Computed values

r²SCAN gives Sc2Ni2Ga [Immm] a formation energy of -0.63 eV per atom.
PBEsol predicts that orthorhombic cesium rubidium chloride Cs3RbCl4 [Cmmm, No. 65] has an electron effective mass of 0.41 electron masses.
PET-MAD-S 1.6 (machine-learned potential) gives SnGe8Si3 [Pmm2] an elastic Debye temperature of 336.4 K.
TASK gives rhombohedral beryllium mercury zinc sulfide BeHgZn2S4 [R3m, No. 160] a hole mass (harmonic mean over directions) of 0.626 m_e.
PET-OMAD-S (machine-learned potential) predicts that TiAgAl5 [P4/mmm] (remark: doubtful: it relaxed to a cell whose proportions differ from the given one's by over 8%) has an elastic constant C44 of 48.74 GPa, a Poisson's ratio (Hill average) of 0.345, a longitudinal speed of sound in a polycrystal of 5.844 km/s, a transverse speed of sound in a polycrystal of 2.845 km/s and an elastic Debye temperature of 371.7 K.
r²SCAN gives tetragonal V-In compound V2In [I4/mmm, No. 139] (uniaxial strain ε = -1.5% along [001]) a resistivity times mean free path, ρλ (in the basal plane) of 8.799 10⁻¹⁶ Ω m², a resistivity times mean free path, ρλ (along c) of 47.64 10⁻¹⁶ Ω m², an energy relative to the unstrained cell of 1.918 meV/atom and a uniaxial stress, positive in tension of -2.575 GPa.
LDA gives tetragonal lead selenide PbSe2 [I4/mcm, No. 140] (at 0.5 GPa) a volume of 25.3 Å³ per atom.
PBEsol gives monoclinic Na2Ga2TeSe3 [C2, No. 5] an electron effective mass of 0.20 electron masses.
r²SCAN predicts that Cs2Li4BiSb [Pmm2] has a lowest optical phonon at the zone centre (negative if imaginary) of 31.63 cm⁻¹.
Experimentally, unstrained InS (Pnnm) has a volume of 23.29 Å³/atom (diffraction). r²SCAN predicts that InS [Pnnm] (+1.6% biaxial strain in the (001) plane) has a volume of 25.6 Å³ per atom.
PBEsol gives cubic potassium scandium ruthenium oxide K2ScRuO6 [Fm-3m, No. 225] a bulk modulus of 143 GPa.
PBEsol predicts that rhombohedral Ba-Ir-Cu compound Ba2IrCu [R3m, No. 160] (at 2 GPa) (remark: without LO-TO splitting) has a highest zone-center phonon of 210 cm⁻¹.
LDA predicts that monoclinic GeC2O4 [C2/c, No. 15] has a formation energy of -1.25 eV per atom.
vdW-DF2 gives In4AsSb3 [Pmm2] (+2% biaxial strain in the (001) plane) (remark: without LO-TO splitting) a highest zone-center phonon of 165 cm⁻¹.
PBEsol+D3 gives Ba2La4SO7 [R3m] (remark: doubtful: it includes the strain energy of another functional's geometry) an energy of mixing from BaLa2O4 and BaLa2S4 in the Fd-3m structure of 20.46 meV/atom.
PET-OMat-S (machine-learned potential) predicts that orthorhombic niobium nitride Nb3N5 [Cmcm, No. 63] has a volume of 13.3 Å³ per atom.
When FePt (P4/mmm) is measured, the ordered moment is 2.8 μB (for Fe, by neutron diffraction, on a bulk sample). HSE06 predicts that L10 FePt [P4/mmm, No. 123] (uniaxial strain ε = +3% along [100]) has a density of states within about 0.2 eV of the Fermi level of 0.423 states/eV per atom, a spin polarisation near the Fermi level of -56.63 %, a largest spin moment on one atom of 3.559 μB and a uniaxial stress, positive in tension of 2.902 GPa.
MACE-MPA-0 (machine-learned potential) predicts that rhombohedral calcium magnesium telluride CaMgTe2 [R-3m, No. 166] ((0001) in-plane biaxial strain of -3.6%, no out-of-plane cell relaxation) has an energy relative to the unstrained cell of 25.82 meV/atom and a mean in-plane stress, positive in tension of -4.228 GPa.
HSE06 gives orthorhombic tin lead silicide Sn3PbSi2 [Imm2, No. 44] (+2.4% equibiaxial strain in (100)) a density of states within about 0.2 eV of the Fermi level of 0.062 states/eV per atom, an energy relative to the unstrained cell of 11.12 meV/atom and a mean in-plane stress, positive in tension of 2.279 GPa.
BEEF-vdW predicts that cubic Ra2YSbO6 [Fm-3m, No. 225] has a calculated smallest direct gap of 3.307 eV.
LAK gives tetragonal silver mercury gallium selenide AgHg2GaSe4 [I-42m, No. 121] (remark: doubtful: it includes the strain energy of another functional's geometry) a formation energy of -0.31 eV per atom.
PBEsol+U predicts that cubic magnesium zinc oxide Mg3ZnO4 [Pm-3m, No. 221] (at 20 GPa) has a volume of 8.6 Å³ per atom.
PBEsol gives monoclinic barium strontium silver sulfide BaSrAg4S4 [C2/m, No. 12] a calculated band gap of 0.74 eV.
WC predicts that zinc-blende AlP [F-43m] (+0.5% biaxial strain in the (110) plane) has an energy relative to the unstrained cell of 0.565 meV/atom and a mean in-plane stress, positive in tension of 0.879 GPa.
rev-vdW-DF2 predicts that tetragonal Ni-Cu-In compound NiCuIn4 [P4/mmm, No. 123] has a density of states within about 0.2 eV of the Fermi level of 0.355 states/eV per atom.
PBEsol predicts that tetragonal hafnium titanium silicide HfTiSi [I4/mmm, No. 139] has an elastic constant C33 of 315.9 GPa, an elastic constant C44 of 97.33 GPa and a Poisson's ratio (Hill average) of 0.289.
HSEsol gives orthorhombic indium gallium aluminum phosphide InGaAl2P4 [Amm2, No. 38] (-0.5% equibiaxial strain in (001)) a calculated band gap of 2.00 eV.
OFR2 predicts that trigonal CGe2Si5 [P3m1, No. 156] has a calculated band gap of 0.00 eV.
In the lab, unstrained BaTiO3 (P4mm) shows an electronic permittivity of 5.8 (from n squared) and a refractive index of 2.365 (at 546 nm). SOGGA predicts that tetragonal BaTiO3 [P4mm, No. 99] (-0.8% equibiaxial strain in (110)) has a lowest optical phonon at the zone centre (negative if imaginary) of -102.8 cm⁻¹, a mean electronic relative permittivity of 6.488 and a long-wavelength refractive index (mean over directions) of 2.547.
r2SCAN+rVV10 predicts that orthorhombic scandium cobalt nickel boride Sc2CoNi5B4 [Cmmm, No. 65] has a formation energy of -0.53 eV per atom.
HSE06 gives cubic Mn-Zn compound MnZn12 [Im-3, No. 204] (remark: doubtful) a formation energy of 0.07 eV per atom.
LDA predicts that cubic potassium tantalum fluoride KTaF6 [Fm-3m, No. 225] has an elastic constant C11 of 71.17 GPa, an elastic constant C12 of 3.02 GPa and an elastic constant C44 of -0.27 GPa.